We ran PBEsol on SrCd2P2 (strontium cadmium phosphide) (P-3m1) (at a pressure of 6 GPa) and found that its calculated minimum vertical band gap is 1.059 eV. Experimentally, SrCd2P2 (P-3m1) has a band gap of 1.29 eV (a direct gap, at 298 K, by photoluminescence, on a powder).
When a two-dimensional crystal of GeBiSbTe4 (+4% in-plane uniaxial strain perpendicular to the shortest lattice vector, other dimensions fixed) is calculated with LDA, the calculated minimum vertical band gap is 0.788 eV.
We ran HSE06@PBE on Ba2NF (P-3m1) ((0001) in-plane biaxial strain of +4.5%, no out-of-plane cell relaxation) and found that its calculated minimum vertical band gap is 2.604 eV.
We ran HSEsol on Ga2AlN3 (gallium aluminum nitride) (P3m1) ((0001) biaxial strain, ε = +1%) and found that its calculated minimum vertical band gap is 3.526 eV. In the lab, Ga2AlN3 (alloy, P63mc) shows a band gap of 4.09 eV (film, photoluminescence peak).
We ran r2SCAN on GaAlO3 (gallium aluminum oxide) (R3c) and found that its calculated minimum vertical band gap is 4.770 eV. Experiment gives GaAlO3 (alloy, R-3c) a band gap of 6.45 eV (film, XPS energy-loss onset).
We ran HSE06 on ScZnGaO4 (R3m) and found that its calculated minimum vertical band gap is 3.443 eV.
When clausthalite (lead selenide) is calculated with HSE03, the calculated minimum vertical band gap is 0.586 eV. In experiments on it, the smallest direct gap is 0.29 eV (rocksalt, 300 K).
When Mn2ZrTiO6 (manganese zirconium titanium oxide) (R3) is calculated with mBJ, the calculated minimum vertical band gap is 2.432 eV.